Computed values

## Rb2In2(Te4O10)(TeO3)2 (space group P-1)
PBEsol results
volume: 17.3 Å³ per atom
observed: volume 17.27 Å³/atom (298 K, diffraction)

## Ba3Zr2S7 (space group P42/mnm)
r2SCAN results
volume: 26.9 Å³ per atom
observed: volume 26.32 Å³/atom (153 K, diffraction)

## omeiite (OsAs₂) (space group No. 58)
vdW-DF2 results
volume: 19.2 Å³ per atom
observed: volume 16.66 Å³/atom (298 K, diffraction)

## beta-cadmium diphosphide (space group No. 96)
RPBE results
volume: 24.8 Å³ per atom
observed: volume 23.04 Å³/atom (diffraction)

## Ba₃NiSb₂O₉ (space group No. 186)
r²SCAN0 results
volume: 13.7 Å³ per atom
observed: volume 14.15 Å³/atom (diffraction)

## manganese phosphorus trisulfide (MnPS₃) (space group No. 12)
MS2 results
volume: 21.8 Å³ per atom

## langbeinite thallium cadmium sulfate
r²SCAN+rVV10 results
volume: 14.2 Å³ per atom
observed: volume 14.69 Å³/atom (diffraction)

## rocksalt rubidium hydride (space group No. 225)
BEEF-vdW results
volume: 28.8 Å³ per atom
observed: volume 27.35 Å³/atom (298 K, diffraction)

## orthoferrite TbFeO₃
PBE0 results
volume: 11.3 Å³ per atom
observed: volume 11.39 Å³/atom (diffraction)

## strontium magnesium fluoride (SrMgF₄) (space group No. 4)
HSE06+D3 results
volume: 13.0 Å³ per atom
observed: volume 13.31 Å³/atom (298 K, diffraction)

## stibnite Sb2S3 (space group Pnma)
BEEF-vdW results
volume: 27.4 Å³ per atom
observed: volume 24.33 Å³/atom (225 K, diffraction)

## Ba2GdInSe5 (space group Cmc21)
optB86b-vdW results
volume: 29.8 Å³ per atom
observed: volume 29.57 Å³/atom (153 K, diffraction)

## CaZn2 (space group Imma)
HSE06 results
volume: 21.7 Å³ per atom

## NdN (space group Fm-3m)
MS2 results
volume: 16.8 Å³ per atom
observed: volume 16.87 Å³/atom (diffraction)

## sulvanite-type copper niobium sulfide
B3LYP results
volume: 22.9 Å³ per atom
observed: volume 20.80 Å³/atom (294 K, diffraction)

## ordered In₀.₅Al₀.₅P (space group No. 122)
r²SCAN0 results
volume: 22.6 Å³ per atom

## EuCdGeSe₄ (space group No. 40)
r²SCAN+rVV10 results
volume: 26.8 Å³ per atom

## layered perovskite lanthanum dititanate (space group No. 4)
PBE0 results
volume: 12.7 Å³ per atom
observed: volume 12.65 Å³/atom (diffraction)

## Bi₇O₅F₁₁ (space group No. 5)
PBEsol results
volume: 14.8 Å³ per atom
observed: volume 14.85 Å³/atom (293 K, diffraction)

## α-lithium nitride
LDA results
volume: 10.3 Å³ per atom
observed: volume 11.36 Å³/atom (diffraction)

## hexagonal Na3Sb (space group P63/mmc)
OFR2 results
volume: 28.2 Å³ per atom
observed: volume 29.48 Å³/atom (diffraction)

## inverse spinel copper ferrite (space group No. 74)
revPBE+D3 results
remark: D3 may have made this false
volume: 10.5 Å³ per atom

## β-potassium sulfate
rVV10 results
volume: 15.3 Å³ per atom
observed: volume 15.50 Å³/atom (diffraction)

## orthorhombic barium orthosilicate (space group No. 62)
optB88-vdW results
volume: 16.0 Å³ per atom
observed: volume 15.84 Å³/atom (diffraction)

## anglesite (lead sulfate)
r2SCAN results
volume: 13.3 Å³ per atom

## C15 YIr₂
revPBE+D3 results
volume: 17.5 Å³ per atom
observed: volume 17.75 Å³/atom (diffraction)

## Zn3In2S6 (space group P3m1)
r²SCAN+D3 results
volume: 21.2 Å³ per atom
observed: volume 22.29 Å³/atom (diffraction)

## cadmium ferrite (CdFe₂O₄)
HSEsol results
volume: 11.5 Å³ per atom

## B2 LuIr
vdW-DF-cx results
volume: 18.2 Å³ per atom
observed: volume 18.46 Å³/atom (diffraction)

## aluminum oxychloride (AlOCl) (space group No. 59)
BEEF-vdW results
volume: 15.9 Å³ per atom
observed: volume 16.71 Å³/atom (diffraction)

## kyawthuite (BiSbO4) (space group C2/c)
HSEsol results
volume: 12.8 Å³ per atom
observed: volume 12.86 Å³/atom (293 K, diffraction)

## triclinic CuWO4 (space group P-1)
AM05 results
volume: 11.4 Å³ per atom
observed: volume 11.10 Å³/atom (diffraction)